1. C2 Ta1 Zr1 (P4/nmm), (101) facet, 9.1 Å thick film: HISS computed band gap 0.00 eV
2. Sc2PdGa3 (P63/mmc), (10-10) surface, 4.6 Å film: PET-OMat-S (machine-learned potential) surface energy 1.08 J/m2
3. Nb1 S3 Se1 W1, Bi replacing Se (Bi_Se) in a sheet, sublattice concentration 1/6: DFT-LDA (remark: doubtful) work function 6.00 eV
4. Zr8In2C3N3 (P-3m1), neutral N vacancy (site 2 of 2), 48-atom cell: DFT (PBEsol) density of states within about 0.4 eV of the Fermi level 0.331 states/eV per atom
5. Al1 Ga3 La2 Y2 (P-4m2): HSE06 hybrid DFT computed band gap 0.00 eV
6. Ge2 Se8 Si1 Sn1 (P2), Cl replacing Se (Cl_Se) (next to 1 Si and 1 Sn), sublattice concentration 1/16: DFT-LDA net spin moment of the cell 1 μB, largest spin moment on one atom 0.381 μB
7. In1 Ir1 Ni1 Sc1 (F-43m), neutral Ni-on-Sc antisite (Ni_Sc), 32-atom supercell: DFT (PBEsol) density of states within about 0.4 eV of the Fermi level 0.602 states/eV per atom
8. Au2 Pt1 Sn3 (R-3c): r2SCAN meta-GGA lattice constant a 7.336 Å, lattice constant c 16.89 Å
9. Hf2MoRu (P4/mmm), neutral B interstitial, 32-atom cell, from the pure elements: MACE-MPA-0 (machine-learned potential) defect formation energy -0.15 eV
10. C3 Mo2 Ta2 (C2/m), (010) facet, 6.2 Å thick film: r²SCAN+D3(BJ) surface energy 3.82 J/m2
11. BaCu2In (R-3m): DFT (PBEsol) density of states within about 0.2 eV of the Fermi level 0.577 states/eV per atom, mean Fermi velocity 5.176 10⁵ m/s, shear modulus (Hill average) 20.12 GPa, Young's modulus (Hill average) 53.19 GPa, elastic constant C11 111.5 GPa, elastic constant C12 55.31 GPa
12. S2 Se1 Te1 Zn4 (P-4m2), neutral missing S atom (v_S), 32-atom supercell: r²SCAN0 computed widest gap near the Fermi level 3.035 eV, computed gap between filled and empty levels 3.035 eV
13. Ga4 Hf1 Ti1 Zr4 (P4/m): r2SCAN meta-GGA net moment 0.37 μB/atom
14. Ba2YS3, (010) film, about 13 Å thick (on the ordered crystal's own axes), with Te for the outermost S: HSE06 hybrid DFT density of states within about 0.2 eV of the Fermi level 0.333 states/eV per atom
15. Ba1 F4 Mn1 (Cmc2_1), (010) facet, 15.1 Å thick film: r²SCAN+rVV10 (remark: not the ground state) largest spin moment on one atom 4.381 μB
16. Al1 In2 N3 (P-3m1): r²SCAN+D3(BJ) volume 11.0 Å³/atom
17. Rh2AgZn3 (P4/mmm): r2SCAN meta-GGA energy of formation -0.35 eV/atom
18. Pt5SSe4Te5 (P3m1), P substituting for Se (site 4 of 4), 1 in 12: optB86b-vdW density of states within about 0.4 eV of the Fermi level 0.375 states/eV per atom
19. C1 Ge9 (R3m), (11-20) facet, 3.9 Å thick film: DFT-LDA ionization energy 4.65 eV
20. double perovskite Sr2InSbO6: HSE06 hybrid DFT computed widest gap near the Fermi level 3.557 eV, computed gap between filled and empty levels 3.557 eV; vs expt.: band gap 4.2 eV (powder, diffuse reflectance)
21. As1 Cu1 O4 (I-4), neutral Cu-on-As antisite (Cu_As), 24-atom supercell, referenced to the pure elements: SCAN+rVV10 (remark: doubtful: it includes the strain energy of another functional's geometry) defect formation energy 5.63 eV
22. Cr2 Ga2 S1 Se5 (Cm): r²SCAN+rVV10 mean electron mass 0.80 m_e
23. Hf2 Pt1 Si3 (Fmmm): PET-OMat-S (machine-learned potential) bulk modulus 157 GPa
24. Al1 Mg3 Pt2 Y3 (P-62m), (10-10) facet, 12.9 Å thick film: mBEEF (remark: doubtful) density of states within about 0.2 eV of the Fermi level 0.720 states/eV per atom
25. As1 Au1 Te1 (Cm), (010) facet, 6.0 Å thick film: DFT (PBEsol) surface energy 0.46 J/m2
26. Al1 As2 B2 P1 (Imm2): DFT (PBEsol) volume 15.6 Å³/atom
27. B1 La1 S3 (P2_1/m): HISS computed smallest direct gap 2.677 eV; vs expt.: B1 La1 S3 (Pna21): band gap 3.18 eV
28. Fe1 Ga1 Mn1 Ni1 (F-43m): PBEsol+SOC density of states within about 0.2 eV of the Fermi level 0.615 states/eV per atom, largest spin moment on one atom 2.733 μB, largest orbital moment on one atom, in size 0.021 μB
29. Fe2Te (P-3m1), sheet, 2 layers: HSE06+D3(BJ) net moment 1.98 μB/atom
30. Al5 Co4 Ir1 (P4/mmm), (110) facet, 8.1 Å thick film: vdW-DF3-opt1 work function 5.12 eV
31. Ba1 In1 Zn1 (C2/m), (010) facet, 10.0 Å thick film: DFT (PBEsol) surface energy 0.64 J/m2
32. Hf2 Se6 Ti1 (P-31m): r²SCAN+D3(BJ) computed band gap 0.32 eV